{"compound": "AgCuCdSnSeS₃", "space_group": "P1", "system": "biaxial ε∥ = -3%, (010) plane", "method": "r2SCAN meta-GGA", "theoretical minimum direct band gap [eV]": 0.344}
{"compound": "RbLaSSe", "space_group": "R3m", "method": "r2SCANh", "theoretical minimum direct band gap [eV]": 3.593}
{"compound": "ordered Mg₀.₂₅Zn₀.₇₅Se₀.₅Te₀.₅", "space_group": "P3m1", "system": "under 8 GPa", "method": "mTASK", "theoretical minimum direct band gap [eV]": 2.604}
{"compound": "ordered MgIn₁.₅Al₀.₅O₄", "space_group": "R3̄m", "method": "evGW0@PBEsol", "theoretical minimum direct band gap [eV]": 4.089}
{"compound": "Al₄N₃P", "space_group": "I4̄2m", "method": "HSE12", "theoretical minimum direct band gap [eV]": 2.569}
{"compound": "BaRaCaSeO₆", "space_group": "F4̄3m", "system": "cell parameters taken from BaRaCaTeO₆", "method": "PBEsol+D3(BJ)", "theoretical minimum direct band gap [eV]": 1.942}
{"compound": "In3Ga3S3Te2Se", "space_group": "P31m", "method": "DFT-LDA", "theoretical minimum direct band gap [eV]": 0.364}
{"compound": "ordered Ga₁.₅Al₀.₅NP", "space_group": "Cm", "method": "HSE06 hybrid DFT", "theoretical minimum direct band gap [eV]": 0.957, "directional harmonic mean hole mass ⟨1/mh*⟩⁻¹ [m0]": 0.384}
{"compound": "MgZn4Se2Te3", "space_group": "R3m", "method": "HSE06 hybrid DFT", "theoretical minimum direct band gap [eV]": 1.681}
{"compound": "Cs₂Ba₂BiSb", "space_group": "P4̄m2", "method": "HSE06 hybrid DFT", "theoretical minimum direct band gap [eV]": 1.198}
{"compound": "ordered GaTe₀.₅S₀.₅", "space_group": "P6₃mc", "system": "biaxial ε∥ = +2.4%, (0001) plane", "method": "rVV10", "theoretical minimum direct band gap [eV]": 0.669}
{"compound": "ordered NaLiCdSe₁.₅S₀.₅", "space_group": "C2", "method": "HISS+SOC", "theoretical minimum direct band gap [eV]": 2.300}
{"compound": "ordered Ga₀.₅Al₀.₂₅In₀.₂₅As₀.₇₅Sb₀.₂₅", "space_group": "Cm", "method": "GW (G0W0@HSE06)", "theoretical minimum direct band gap [eV]": 1.168}
{"compound": "ordered In₀.₇₅Al₀.₂₅P", "space_group": "Pm", "method": "HSE06 hybrid DFT", "theoretical minimum direct band gap [eV]": 1.985, "experimental value": "In0.75Al0.25P (alloy, P63mc): band gap = 2.05 eV (nanostructure, 300 K, cathodoluminescence)"}
{"compound": "BN", "space_group": "Fmm2", "system": "+6.75% shear strain between [001] and [100]", "method": "HSE06 hybrid DFT", "theoretical minimum direct band gap [eV]": 5.920, "experimental value": "BN (hexagonal (h-BN), P63/mmc): smallest direct gap = 6.45 eV (film, doped, 300 K, photocurrent excitation spectroscopy)"}
{"compound": "CaOCl", "space_group": "C2/m", "method": "HSE06 hybrid DFT", "theoretical minimum direct band gap [eV]": 5.689}